[hybrid DFT (HSE06)] Hf4NbN4 (No. 87): volume = 13 Å³/atom
[HSE06@PBE] monoclinic InTaO4, +1.5% shear deformation between [100] and [010]: theoretical minimum direct band gap = 5.628 eV
[SCAN+rVV10] MnRe7B8 (No. 8), in the MnFe7B8 lattice: electronic DOS in a window of about ±0.4 eV centered on the Fermi energy = 0.395 states/eV per atom
[DFT (LDA)] Li2ZnSn (No. 216): ΔHf = -0.4 eV per atom
[DFT (LDA)] MgO (No. 225): VRH shear modulus G = 135.9 GPa, Hill-averaged Young's modulus = 322.9 GPa, elastic stiffness c11 = 325.5 GPa, elastic stiffness c12 = 96.34 GPa, elastic stiffness c44 = 152.2 GPa [observed: shear modulus 131 GPa (periclase, 298 K, isotropic aggregate (VRH)), Young's modulus 320 GPa (cubic), C11 297.08 GPa (single crystal, 298 K), C12 92 GPa (single crystal), C44 156.13 GPa (single crystal, 298 K)]
[SevenNet-l3i5 (machine-learned potential)] Co2N (No. 60): volume = 9 Å³/atom [observed: Co2N (Pnnm): volume 9.52 Å³/atom (diffraction)]
[PET-OMat-S (machine-learned potential)] Ni5GeSi (No. 123), (110)-plane biaxial strain: -1%: volume = 12 Å³/atom
[DFT (PBEsol)] Ba2GaO3Br (P4/nmm), at 3 GPa: electron effective mass m* = 0.35 m₀
[DFT (PBEsol)] Au2In2S3Te (No. 5): volume = 25 Å³/atom
[rSCAN] BaSrZr2O6 (No. 44), uniaxial [100] strain of -1% (remark: doubtful): hole effective mass (harmonic mean over directions) = 2.374 m₀
[DFT (LDA)] V2Sb (No. 139) (remark: doubtful: it includes the strain energy of another functional's geometry): ΔHf = -0.1 eV per atom
[rev-vdW-DF2] MnPt2Se6 (No. 12), without spin polarization: energy relative to the FM-initialized state = 993.2 meV per Mn atom
[DFT (r2SCAN)] Hf5Rh (No. 12): ΔHf = -0.3 eV per atom
[LAK] Pb4HgS5 (No. 79): electron effective mass m* = 0.27 m₀
[evGW0@r2SCAN] Sr4As2O (No. 107): theoretical energy band gap = 2.2 eV
[hybrid DFT (HSE06)] SrPbSn2O6 (I-42m), -1.5% biaxial strain in the (100) plane: volume = 13 Å³/atom
[CHGNet 0.3.0 (machine-learned potential)] Ba2HfZrF12 (C222), +0.5% biaxial strain in the (100) plane: volume = 16 Å³/atom
[hybrid DFT (HSE06)] NaCrS2 (No. 164): magnetic moment per atom = 0.8 μB per atom
[SOGGA] FePd8 (No. 139): electronic DOS in a window of about ±0.2 eV centered on the Fermi energy = 1.018 states/eV per atom, spin polarisation of the electronic states near the Fermi level = -20.65 %, highest spin moment of any atom = 3.288 μ_B
[hybrid DFT (HSE06)] Sr2SnO4 (No. 138): lattice parameter a = 5.783 Å, unit cell dimension c = 12.47 Å, calculated density = 5.701 g/cm³, average nearest-neighbor distance = 2.156 Å, d_min(Sn–first shell) = 2.045 Å, largest Sn–ligand distance in the first coordination shell = 2.071 Å
[DFT (PBEsol)] FeCo4Ni8 (No. 12), under 8 GPa pressure: largest Fe–ligand distance in the first coordination shell = 2.434 Å, relative change in volume ΔV/V0 = -3.142 %
[DFT (PBEsol)] MgCd2HgS4 (No. 121), +1.6% strain along [100], no Poisson relaxation: electron effective mass m* = 0.14 m₀
[hybrid DFT (HSE06)] Zr2AlO (P63/mmc), on the lattice of Ti2AlO: bulk modulus B0 = 344 GPa
[GW (G₀W₀@HSE06)] Kr (No. 229): theoretical energy band gap = 11.8 eV [observed: Kr (Fm-3m): band gap 11.6 eV (exciton series limit in absorption and reflection)]
[rMS-RPBEl] ErPtSb (No. 131): theoretical energy band gap = 0.0 eV
[r2SCAN+rVV10] NbPt2Se3Te3 (No. 8), under 4 GPa pressure (remark: doubtful: the average over energy may be far from the value at the Fermi level itself, and can even change the other way): electronic DOS in a window of about ±0.2 eV centered on the Fermi energy = 0.476 states/eV per atom
[r2SCAN-L] Pd2AuTe6 (No. 162), (0001)-plane biaxial strain: +2.4%: electronic DOS in a window of about ±0.2 eV centered on the Fermi energy = 0.547 states/eV per atom
[DFT (r2SCAN)] Ba2PtFeZn6 (No. 225), under 2 GPa pressure: electronic DOS in a window of about ±0.2 eV centered on the Fermi energy = 0.479 states/eV per atom
[HSE06+D3] alpha-CF4 (C2/c), +0.5% biaxial strain in the (001) plane: largest C–ligand distance in the first coordination shell = 1.326 Å, strain component in the direction normal to (001) = -0.303 %
[DFT (LDA)] VMo2 (P21/m): reflectivity at 589 nm = 62.71 %, n at 589 nm = 3.971, optical extinction coefficient at a wavelength of 589 nm = 4.229, n at 193 nm = 0.735, optical extinction coefficient at a wavelength of 193 nm = 2.872
[DFT (LDA)] Rh2CoSi (No. 139): magnetic moment per atom = 0.5 μB per atom
[DFT (r2SCAN)] BaSrBi4O12 (No. 12), (001)-plane biaxial strain: +0.8%: largest Bi–ligand distance in the first coordination shell = 2.144 Å, strain component in the direction normal to (001) = -0.887 %